First-principles data

formula	symmetry	system	experiment	functional	remark	theoretical direct gap Eg,dir [eV]
B1 yttrium nitride	-	ε_biax = +1.6% in the (001) plane, all other strains zero	unstrained YN (Fm-3m): smallest direct gap = 1.45 eV (powder, optical absorption edge)	PBE0	-	2.356
lead hafnium tin oxide Pb2HfSnO6	No. 25	ε_[100] = +1.6%, uniaxial	-	HSE06@PBE	-	3.700
silver magnesium gallium selenide AgMg2GaSe4	No. 31	biaxially strained by +3.6% in the (010) plane	-	HSE06@PBE	-	2.166
GaAgSeTe	No. 9	ε_biax = +2.4% in the (001) plane, all other strains zero	-	HSE06@PBE	-	0.974
Sc2GaAlO6	P-6m2	at 4 GPa	-	GLLB-SC	-	6.291
antiferrodistortive strontium titanate	-	biaxially strained by -0.75% in the (001) plane	unstrained SrTiO3 (perovskite, I4/mcm): band gap = 3.26 eV (single crystal, 3 K, optical absorption)	GGA-PBEsol	-	1.989
indium gallium aluminum phosphide InGa3Al2P6	No. 6	+1.5% strain along [010], no Poisson relaxation	-	HSE06@PBE	-	2.243
Ta2O5 (tantalum pentoxide)	No. 59	-	Ta2O5 (Amm2): band gap = 4.0 eV (powder, diffuse reflectance)	HSE06@PBE	-	4.680
LiNbO3	Pm-3m	-	LiNbO3 (R3c): smallest direct gap = 3.9 eV (single crystal, 298 K, direct transition)	revPBE	-	2.472
zinc-blende boron phosphide	No. 216	-	BP (F-43m): smallest direct gap = 4.25 eV (film, photo- and electroreflectance)	GW (G0W0 from PBE)	-	4.258
ordered ZnSn0.5Ge0.5O3	No. 146	under an applied pressure of 16 GPa	-	PW91	-	2.266
Al3La3N2O6	No. 8	ε_[001] = +2.4%, uniaxial	-	GGA-PBEsol	-	2.436
ordered W0.75Mo0.25O3	No. 107	biaxially strained by -3% in the (001) plane	-	HSE06@PBE	-	1.974
Rb2MoO4 (rubidium molybdate)	No. 12	-	-	GGA-PBE	-	4.517
AlNO4	P3121	-	-	revPBE	-	5.827
ordered In0.5Ga0.5AlO3	No. 8	biaxially strained by +4.5% in the (010) plane	-	PBEsol+D3(BJ)	-	2.216
HfTiGe2O8	Pm	-	-	GLLB-SC	-	5.973
barium strontium titanium oxide BaSr2Ti3O9	No. 123	biaxially strained by +1.6% in the (001) plane	-	GGA-PBEsol	-	2.058
ordered Ge0.5Si0.5O2	No. 109	biaxially strained by +0.5% in the (001) plane	-	GGA-PBEsol	-	2.950
cotunnite-type calcium hydride	-	biaxially strained by -2.4% in the (010) plane	-	HSE06@PBE	-	4.977
33R-silicon carbide	-	-	SiC (cubic, F-43m): smallest direct gap = 6.0 eV (300 K)	r2SCAN+D3(BJ)	-	3.530
LiH2N	P-421m	-	-	PBE+D3(BJ)	-	3.959
indium gallium phosphide InGa2P3	No. 156	ε_biax = +1.5% in the (0001) plane, all other strains zero	-	GW (G0W0 from LDA)	-	1.476
zinc-blende cadmium sulfide	-	-	band gap = 2.42 eV (sphalerite, 298 K)	GW (G0W0 from LDA)	-	1.997
ordered Ga0.4Al0.6As	No. 119	biaxially strained by +1.6% in the (001) plane	-	revPBE+D3(BJ)	-	1.111
Ga3In3As5Sb	No. 6	+1.5% shear, axes [001] and [010]	-	HSE06	doubtful: the gap is so narrow that the bands may be crossed or inverted	0.144
Li2Te (lithium telluride)	No. 225	under an applied pressure of 4 GPa	-	HSE06	-	4.623
MoSTe	-	sheet, +1.5% biaxial strain in its plane	-	LDA	-	1.395
ordered Sn0.25Ge0.25Si0.5O2	No. 65	-	-	SCAN	-	2.788
TlAlF4 (thallium tetrafluoroaluminate)	No. 140	-	-	HSE06@PBE	-	5.338
ordered Hf0.25Zr0.75O2	No. 12	ε_[010] = -3%, uniaxial	-	PBE0@PBE	-	6.317
tin scandium tantalum oxide Sn2ScTaO6	No. 123	keeping the Sn2AlTaO6 lattice	-	GGA-PBE	-	1.454